ordered MgSe0.4Te0.6(100) surface (C2/m), 13.7 Å slab
functional: rSCAN
electron affinity (EA): 3.78 eV

ε-InSe (P-6m2), sheet, 3 layers
functional: PBEsol+D3(BJ)
electron affinity (EA): 4.62 eV
experimental value: InSe (layered, R3m): electron affinity 4.45 eV (few layers)

InGa3AlP5 (R3m), (11-20) surface, 7.8 Å film
functional: DFT (PBEsol)
electron affinity (EA): 4.23 eV

c-Si(001) surface, H-terminated 12.2 Å slab
functional: r2SCAN meta-GGA
electron affinity (EA): 3.81 eV

monoclinic HfO2(001) surface (P2_1/c), 7.9 Å slab
functional: DFT-LDA
electron affinity (EA): 3.44 eV
experimental value: HfO2 (phase not stated): electron affinity 2.7 eV

ordered Ga0.5Al0.5N(010) surface (Cm), 6.3 Å slab
functional: DFT (PBE)
electron affinity (EA): 3.64 eV

Cd2Br3Cl, sheet
functional: r2SCAN+D3(BJ)
electron affinity (EA): 3.68 eV

hexagonal GaTe (P6_3/mmc), sheet, 3-layer-thick film
functional: r2SCAN+D3(BJ)
electron affinity (EA): 4.13 eV